DFT results

CdC4N2H4Cl2 (C2/m)
functional: HSE06
calculated least direct gap: 4.13 eV

Ca2H3Br (P-3m1)
functional: HSE06
calculated least direct gap: 2.84 eV
calculated band gap with spin-orbit coupling: 2.54 eV

MgHgTe2 (R3m)
functional: r2SCAN
calculated least direct gap: 0.61 eV
calculated band gap with spin-orbit coupling: 0.37 eV

VTe4 (P4/mcc)
functional: HSE06
calculated least direct gap: 0.64 eV

Mn5O8 (C2/m)
functional: HSE06
calculated least direct gap: 2.66 eV
density: 4.94 g/cm³
energy above competing phases: 19 meV/atom
lab value: density 4.85 g/cm³ (monoclinic, 293 K)

BiAl(BO3)2 (R-3)
functional: HSE06
calculated least direct gap: 5.80 eV

Y3ZrO6 (R-3)
functional: HSE06
calculated least direct gap: 1.06 eV
calculated band gap with spin-orbit coupling: 0.43 eV

K2U3Te4O18 (P-1)
functional: HSE06
calculated least direct gap: 3.89 eV
calculated band gap with spin-orbit coupling: 3.54 eV
density: 5.96 g/cm³
energy above competing phases: -4 meV/atom

NaCuTe (P4/nmm)
functional: HSE06
calculated least direct gap: 1.68 eV
calculated band gap with spin-orbit coupling: 1.46 eV

Li2SnTeO6 (Pnn2)
functional: HSE06
calculated least direct gap: 4.21 eV
calculated band gap with spin-orbit coupling: 4.21 eV
lab value: band gap 4.0 eV

Y3CoO6 (Cmc21)
functional: HSE06
calculated least direct gap: 3.35 eV
density: 5.30 g/cm³
energy above competing phases: 24 meV/atom

BN4S4F3 (P21/c)
functional: HSE06
calculated least direct gap: 2.47 eV

TlLaZrO4 (P4/nmm)
functional: HSE06
calculated least direct gap: 3.04 eV

hafnium tungstate (HfW2O8) (P213)
functional: HSE06
calculated least direct gap: 5.53 eV

B20 RuGe (P213)
functional: PBEsol
calculated least direct gap: 0.26 eV
lab value: band gap 0.15 eV (B20 cubic, ceramic, electrical resistivity)

MnAuO2 (C2/m)
functional: r2SCANh
calculated least direct gap: 1.88 eV
density: 9.41 g/cm³

CsSnS3 (P-1)
functional: HSE06
calculated least direct gap: 2.87 eV
calculated band gap with spin-orbit coupling: 2.72 eV
lab value: band gap 2.44 eV (triclinic)

CuCd2InS4 (I-4)
functional: HSE06
calculated least direct gap: 1.46 eV
calculated band gap with spin-orbit coupling: 1.45 eV

AgCuCdSnSe4 (I-4)
functional: HSE06
calculated least direct gap: 0.72 eV
calculated band gap with spin-orbit coupling: 0.66 eV

Ba2Zn(PO4)2 (C2/m)
functional: HSE06
calculated least direct gap: 5.70 eV
calculated band gap with spin-orbit coupling: 5.42 eV

Cu2GeSe2S (Cc)
functional: HSE06
calculated least direct gap: 0.87 eV
calculated band gap with spin-orbit coupling: 0.85 eV
density: 5.20 g/cm³
energy above competing phases: 0 meV/atom

Sc2In4O9 (P-3c1)
functional: HSE06
calculated least direct gap: 4.14 eV

Ca3Al3N5 (P-1)
functional: HSE06
calculated least direct gap: 4.01 eV

PtGaO4 (I41md)
functional: HSE06
calculated least direct gap: 0.50 eV

Ca4ZnO5 (R-3m)
functional: HSE06
calculated least direct gap: 5.04 eV

SrCaO2 (Pnma)
functional: HSE06
calculated least direct gap: 4.58 eV
calculated band gap with spin-orbit coupling: 4.57 eV

Tl6SnBr8 (Fm-3m)
functional: HSE06
calculated least direct gap: 2.85 eV
calculated band gap with spin-orbit coupling: 2.60 eV

BaIn2O4 (P6322)
functional: HSE06
calculated least direct gap: 2.82 eV
calculated band gap with spin-orbit coupling: 2.80 eV
lab value: BaIn2O4 (monoclinic, P21/c): band gap 2.8 eV (powder, diffuse reflectance)

sapphire (aluminium oxide)
functional: HSE06
calculated least direct gap: 8.16 eV
lab value: band gap 9.0 eV

AgHg2AlTe4 (I-42m)
functional: HSE06
calculated least direct gap: 0.92 eV
calculated band gap with spin-orbit coupling: 0.65 eV

nickel(II) thiocyanate (Ni(SCN)2) (C2/m)
functional: HSE06
calculated least direct gap: 3.18 eV

Cs4ZrTe4 (P42/nmc)
functional: HSE06
calculated least direct gap: 3.10 eV